First-principles data

Calculations on TaCu3Po4 (P-43m) with r2SCAN meta-GGA yield an ε_∞ (r2SCAN) of 9.68. With r2SCAN meta-GGA, we obtain for monoclinic O20PbSn9 (P2/m) an ε_∞ (r2SCAN) of 4.30. With r2SCAN meta-GGA, we obtain for chalcopyrite-type P2SiZn an ε_∞ (r2SCAN) of 9.49. When it is measured, the electronic permittivity is 9.26 (in the basal plane, 300 K, infrared reflectivity). With r2SCAN meta-GGA, we obtain for orthorhombic GeHfO5Rb2 (Cmcm) an ε_∞ (r2SCAN) of 3.44. With r2SCAN meta-GGA, we obtain for monoclinic BaN9PSi5 (Cm) an ε_∞ (r2SCAN) of 4.20. Calculations on orthorhombic CsCuSSe2Zr (Cmcm) with r2SCAN meta-GGA yield an ε_∞ (r2SCAN) of 7.95. With r2SCAN meta-GGA, we obtain for alpha-Bi5IO7 an ε_∞ (r2SCAN) of 5.52. With r2SCAN meta-GGA, we obtain for orthorhombic AlF4In (Pnma) an ε_∞ (r2SCAN) of 3.31. With r2SCAN meta-GGA, we obtain for rhombohedral Al3Ga5O14Pd (R3) an ε_∞ (r2SCAN) of 4.92. With r2SCAN meta-GGA, we obtain for trigonal Hf4S12Sc2Sr (P-31m) an ε_∞ (r2SCAN) of 6.33. With r2SCAN meta-GGA, we obtain for chalcopyrite CuGaSe2 (I-42d) an ε_∞ (r2SCAN) of 9.61. Experimentally, it has an electronic permittivity of 7.3 (298 K, from refractive index squared). Calculations on monoclinic Cu2MgSSiTe3 (Cm) with r2SCAN meta-GGA yield an ε_∞ (r2SCAN) of 8.49. With r2SCAN meta-GGA, we obtain for trigonal Al2CMgS2 (P-3m1) an ε_∞ (r2SCAN) of 6.14. With r2SCAN meta-GGA, we obtain for trigonal Ag2AlInO4 (P-3m1) an ε_∞ (r2SCAN) of 5.22. With r2SCAN meta-GGA, we obtain for tetragonal AcCsO7Ta2 (P4/mmm) an ε_∞ (r2SCAN) of 3.89. With r2SCAN meta-GGA, we obtain for orthorhombic BrO7Ta3 (Cmcm) an ε_∞ (r2SCAN) of 4.65. With r2SCAN meta-GGA, we obtain for monoclinic Hg3S2Se4Zn3 (C2) an ε_∞ (r2SCAN) of 7.71. With r2SCAN meta-GGA, we obtain for rhombohedral BiHg2K12Te5 (R3m) an ε_∞ (r2SCAN) of 4.19. Calculations on orthorhombic BeP2Si (Pna21) with r2SCAN meta-GGA yield an ε_∞ (r2SCAN) of 8.71. With r2SCAN meta-GGA, we obtain for monoclinic AlCaLiN2 (P21/c) an ε_∞ (r2SCAN) of 4.81. Calculations on Cu2BeSiTe4 (I-42m) with r2SCAN meta-GGA yield an ε_∞ (r2SCAN) of 10.75. With r2SCAN meta-GGA, we obtain for monoclinic As7Ba2Br (P21/m) an ε_∞ (r2SCAN) of 7.09. With r2SCAN meta-GGA, we obtain for tetragonal Al4As5Ga (I-4) an ε_∞ (r2SCAN) of 8.70. Calculations on cubic HgNa2Te (Fm-3m) with r2SCAN meta-GGA yield an ε_∞ (r2SCAN) of 8.87. Calculations on rhombohedral As2Ca3CdS2Zn (R-3m) with r2SCAN meta-GGA yield an ε_∞ (r2SCAN) of 7.30. Calculations on monoclinic GeS (Pm) with r2SCAN meta-GGA yield an ε_∞ (r2SCAN) of 11.63. Measurements on GeS (Pnma) find an electronic permittivity of 14.8 (along c). Calculations on orthorhombic Br4Cs2Mg (Pnma) with r2SCAN meta-GGA yield an ε_∞ (r2SCAN) of 2.70. With r2SCAN meta-GGA, we obtain for rhombohedral BaO6PbScTa (R3m) an ε_∞ (r2SCAN) of 5.18. With r2SCAN meta-GGA, we obtain for tetragonal Be3Te4Zn (I-42m) an ε_∞ (r2SCAN) of 7.13. With r2SCAN meta-GGA, we obtain for orthorhombic B2FLi6O6Rb (Pnma) an ε_∞ (r2SCAN) of 2.36. Calculations on tetragonal GeO6Ti2 (P42/mnm) with r2SCAN meta-GGA yield an ε_∞ (r2SCAN) of 5.96. Calculations on chalcopyrite CaGeN2 with r2SCAN meta-GGA yield an ε_∞ (r2SCAN) of 5.19.